Lattice constant a: theory against experiment

elpasolite Cs2NaFeCl6
- experiment: 10.34 Å (300 K, diffraction)
- experiment: 10.333 Å (X-ray powder diffraction)
- calculated, DFT (LDA): 10.02 Å
- calculated, DFT (r2SCAN): 10.36 Å
- calculated, DFT (PBE): 10.52 Å
- calculated, DFT (PBEsol): 10.26 Å
- calculated, PBE0: 10.44 Å

ZnS (P63mc)
- experiment: 3.82 Å (16-layer polytype, diffraction)
- calculated, hybrid DFT (HSE06): 3.832 Å
- calculated, DFT (PBEsol): 3.788 Å
- calculated, DFT (r2SCAN): 3.81 Å

Bi2OS2 (P4/nmm)
- experiment: 3.961 Å (powder XRD)
- experiment: 3.961 Å (tetragonal layered, CeOBiS2 type, 300 K, synchrotron powder XRD)
- calculated, r2SCAN+D3(BJ): 3.946 Å
- calculated, PBE+D3(BJ): 3.948 Å
- calculated, rVV10: 4.009 Å
- calculated, HSE06+D3: 3.927 Å

wurtzite BeO (P63mc)
- experiment: 2.698 Å (wurtzite)
- experiment: 2.7 Å (hexagonal)
- experiment: 2.698 Å (alpha, 298 K)
- experiment: 2.695 Å (wurtzite)
- calculated, PBE0: 2.686 Å
- calculated, DFT (PBEsol): 2.696 Å
- calculated, hybrid DFT (HSE06): 2.688 Å
- calculated, DFT (r2SCAN): 2.694 Å
- calculated, DFT (PBE): 2.713 Å

KAuTe (P63/mmc)
- experiment: 4.646 Å (InNi2 (filled NiAs) type)
- calculated, DFT (PBEsol): 4.666 Å
- calculated, DFT (r2SCAN): 4.714 Å

A15 Ti3Ir (Pm-3n)
- experiment: 5.008 Å (A15)
- experiment: 5.002 Å (diffraction)
- experiment: 5.012 Å (A15)
- experiment: 5.009 Å (diffraction)
- calculated, DFT (PBEsol): 4.952 Å
- calculated, DFT (LDA): 4.908 Å
- calculated, DFT (PBE): 5.016 Å
- calculated, DFT (r2SCAN): 4.996 Å
- calculated, hybrid DFT (HSE06): 4.992 Å

RbZn2BO3Br2 (R32)
- experiment: 4.982 Å (single crystal, 293 K, single-crystal X-ray diffraction)
- calculated, hybrid DFT (HSE06): 4.994 Å
- calculated, DFT (r2SCAN): 4.986 Å

MgCu2-type SrAl2
- experiment: 8.325 Å
- calculated, DFT (PBE): 8.289 Å
- calculated, DFT (r2SCAN): 8.265 Å
- calculated, DFT (PBEsol): 8.201 Å

LaPd2P2 (I4/mmm)
- experiment: 4.188 Å (ThCr2Si2 type, X-ray powder diffraction)
- calculated, DFT (PBE): 4.218 Å
- calculated, DFT (PBEsol): 4.156 Å

NpAl2 (Fd-3m)
- experiment: 7.785 Å (X-ray diffraction)
- calculated, DFT (PBEsol): 7.644 Å

PbFCl-type SmOCl
- experiment: 3.982 Å (powder X-ray diffraction)
- experiment: 3.986 Å (tetragonal layered, DyOCl-type, 300 K, powder X-ray diffraction)
- calculated, DFT (PBEsol): 3.918 Å

cubic BaF2 (Fm-3m)
- experiment: 6.199 Å (fluorite)
- experiment: 6.2 Å (298 K)
- experiment: 6.19 Å
- experiment: 6.196 Å (fluorite, 298 K)
- calculated, DFT (PBEsol): 6.164 Å
- calculated, PBE0: 6.205 Å
- calculated, DFT (LDA): 6.045 Å
- calculated, hybrid DFT (HSE06): 6.207 Å
- calculated, DFT (r2SCAN): 6.187 Å

LuTiGe (P4/nmm)
- experiment: 3.992 Å (powder X-ray diffraction)
- experiment: 3.973 Å (powder X-ray diffraction)
- calculated, DFT (r2SCAN): 3.991 Å
- calculated, DFT (PBEsol): 3.953 Å

rhombohedral perovskite PrNiO3
- experiment: 5.458 Å (rhombohedral perovskite, 773 K, powder diffraction)
- experiment: 5.461 Å (rhombohedral R-3c, 873 K, hexagonal axes)
- calculated, DFT (PBEsol): 5.404 Å

Na5NiSO2 (P4/mmm)
- experiment: 4.582 Å (diffraction)
- calculated, DFT (PBEsol): 4.555 Å
- calculated, DFT (PBE): 4.606 Å

KNbSe2 (P63/mmc)
- experiment: 3.48 Å (diffraction)
- calculated, DFT (PBE): 3.625 Å
- calculated, DFT (r2SCAN): 3.612 Å